DFT results

## MnCr in Pm-3m, 1 + 1 superlattice
MACE-MPA-0 (machine-learned potential) results
average volume per atom: 11.7 Å³ per atom

## Fe3CuSb4Te4 in Pm, No. 6
hybrid DFT (HSE06) results
remark: not the ground state; doubtful: it includes the strain energy of another functional's geometry
heat of formation: -0.02 eV per atom

## ZnCdSe2 in R3m, No. 160, 1:1 superlattice
hybrid DFT (HSE06) results
calculated energy gap: 1.69 eV
measured: ZnCdSe2 (alloy, F-43m): band gap 2.1 eV (experimental value quoted from Adachi's 2009 compilation)

## TiMgGa in P63/mmc, No. 194
DFT (r2SCAN) results
D_calc: 4.624 g/cm³
mean nearest-neighbour distance: 2.702 angstrom
cell length a: 4.466 angstrom
c: 5.899 angstrom
avg. distance from Mg to its 3 NNs: 2.579 angstrom